Task: estimate the MACE-MPA-0 (machine-learned potential) result for tetragonal Hf2 Ir1 (P4/mmm).
Answer: elastic modulus C<sub>44</sub> 57.98 GPa, isotropic Poisson ratio (VRH) 0.380, polycrystalline longitudinal elastic wave velocity v<sub>l</sub> 3.642 km s⁻¹, v<sub>t</sub> (polycrystal) 1.603 km s⁻¹ and elastic-constant Debye temperature T<sub>D</sub> 201.9 K

Task: estimate the BEEF-vdW result for cubic In1 O1 Sc3 (Pm-3m).
Answer: N(E) within ~0.2 eV of E<sub>F</sub> 0.717 states/eV per atom

Task: estimate the HSE result for delafossite LaCuO<sub>2</sub> (+3% uniaxial strain along [11-20], other dimensions held).
Answer: avg. NN distance r<sub>NN</sub> 1.973 Å, d<sub>min</sub>(La–first shell) 2.445 Å and first-shell La bond distance (max.) 2.482 Å

Task: estimate the HSE result for Sc3Ni2Cd (P4/mmm) (remark: without LO-TO splitting).
Answer: maximum zone-center phonon frequency (no LO-TO splitting) 273 cm^-1

Q: What does GGA-PBEsol give for tetragonal Cs2 I6 Po1 (I4/m)?
A: The wavenumber of the lowest-lying optical phonon at the Brillouin zone centre (negative if imaginary) is 11.56 cm^-1, the average high-frequency dielectric constant is 5.489 and the n<sub>avg</sub> (long-wavelength limit, mean over directions) is 2.343.

Task: estimate the PET-OMat-S (machine-learned potential) result for tetragonal Au1 Li1 O2 Te2 Y2 (P-4m2) (+0.8% uniaxial strain along [100]).
Answer: cell volume per atom 20.2 Å3/atom

Q: What does PBEsol+DMFT give for tetragonal Ag1 In1 Ti1 Zn1 (P4mm)?
A: The largest long-lived d-shell local moment in the paramagnetic state is 0.439 Bohr magnetons, the largest instantaneous d-shell moment m<sub>inst</sub> is 1.743 Bohr magnetons and the mass enhancement m*/m is 1.374.

Task: estimate the HSE result for RbK3Po2 (P-4m2) (remark: doubtful: it includes the strain energy of another functional's geometry).
Answer: enthalpy of mixing ΔH<sub>mix</sub> from the Fm-3m end members K<sub>2</sub>Po and Rb<sub>2</sub>Po 3.825 meV/atom

Task: estimate the HSE result for tetragonal Ag2 Ga1 Ge1 Sr1 (I4mm).
Answer: N(E) within ~0.2 eV of E<sub>F</sub> 0.326 states/eV per atom, polycrystalline shear modulus in the Voigt-Reuss-Hill approximation 29.22 GPa, Hill Young's modulus E<sub>H</sub> 75.46 GPa, elastic modulus C<sub>11</sub> 113.7 GPa, elastic modulus C<sub>12</sub> 11.24 GPa and elastic modulus C<sub>13</sub> 49.80 GPa

Q: What does LDA+U+SOC give for CsLiMnTe2 (I-4m2) (+0.8% biaxial strain in the (001) plane) (remark: not the ground state)?
A: The highest spin moment of any atom is 4.525 Bohr magnetons and the largest magnitude of the atomic orbital moment μ<sub>L</sub> is 0.018 Bohr magnetons.

Task: estimate the PET-OMat-S (machine-learned potential) result for RuAu (P4/nmm).
Answer: cell volume per atom 15.9 Å3/atom

In the lab, Fe3Ga (Fm-3m) shows an ordered moment of 2.5 μB (for Fe).
Q: What does LAK give for L12 Fe<sub>3</sub>Ga?
A: The N(E) within ~0.2 eV of E<sub>F</sub> is 0.626 states/eV per atom, the average v<sub>F</sub> is 3.673 10⁵ m/s, the spin polarization near the Fermi level is -45.63 % and the highest spin moment of any atom is 2.802 Bohr magnetons.

Task: estimate the HSE result for SrZnW2O8 (I-4) (remark: doubtful).
Answer: reciprocal of the direction-averaged inverse hole effective mass 2.042 mₑ

Task: estimate the DFT-LDA result for tetragonal Ga2 O1 Y4 (I4/mmm) (remark: doubtful: the average over energy may be far from the value at the Fermi level itself, and can even change the other way).
Answer: N(E) within ~0.2 eV of E<sub>F</sub> 0.540 states/eV per atom

Task: estimate the r²SCAN result for tetragonal Ag1 C1 Sc1 Y2 (P4/mmm).
Answer: crystallographic density D<sub>x</sub> 5.251 g/cc, avg. NN distance r<sub>NN</sub> 2.538 Å, lattice constant a 4.951 Å, cell length c 4.421 Å and ⟨d<sub>NN</sub>⟩ (Ag site, 12-fold coordination) 3.379 Å

Task: estimate the GGA-PBEsol result for ZnCN2 (R-3m).
Answer: E<sub>f</sub> -0.05 eV/atom

Task: estimate the GGA-PBEsol result for KNaNb2O6 (Pm) (-2.25% biaxial strain in the (001) plane, other dimensions held).
Answer: energy difference ΔE with respect to the unstrained lattice 15.50 meV/atom and mean in-plane normal stress in the tension-positive convention -9.415 GPa

Task: estimate the r²SCAN result for NiTe2 (Pa-3).
Answer: polycrystalline longitudinal elastic wave velocity v<sub>l</sub> 4.057 km s⁻¹, v<sub>t</sub> (polycrystal) 2.158 km s⁻¹ and elastic-constant Debye temperature T<sub>D</sub> 256.9 K

Q: What does PET-OMat-S (machine-learned potential) give for rock-salt zirconium mononitride (+3% biaxial strain in the (111) plane, other dimensions held)?
A: The energy difference ΔE with respect to the unstrained lattice is 34.65 meV/atom and the mean in-plane normal stress in the tension-positive convention is 14.39 GPa.

Task: estimate the GGA-PBEsol result for cubic Cu1 Mg1 Y1 Zn1 (F-43m) (on the lattice of MgScCuZn) (remark: without LO-TO splitting).
Answer: maximum zone-center phonon frequency (no LO-TO splitting) 276 cm^-1

Task: estimate the GGA-PBEsol result for trigonal Ce2 N2 Se1 (P-3m1).
Answer: calculated energy gap 0.88 eV

Task: estimate the MACE-MPA-0 (machine-learned potential) result for Mg4ZrSnO8 (P2/m).
Answer: bulk elastic modulus 138 GPa

Task: estimate the BEEF-vdW result for LiPtH (P4/mmm).
Answer: wavenumber of the lowest-lying optical phonon at the Brillouin zone centre (negative if imaginary) -425.0 cm^-1

Task: estimate the HSE result for triclinic Al1 Ga4 In1 P4 Sb2 (P1).
Answer: calculated energy gap 1.42 eV